compound, space group, case, method, calculated smallest direct gap [eV], experiment
monoclinic TiSi₂O₆, C2, +1.8% shear strain between [001] and [010], HSE06, 6.177, -
tetragonal silica, I4/m, on the lattice of GeO2, HSE06, 5.946, "unstrained SiO2 (P42/mnm): optical gap = 8.75 eV (single crystal, 290 K, optical absorption threshold)"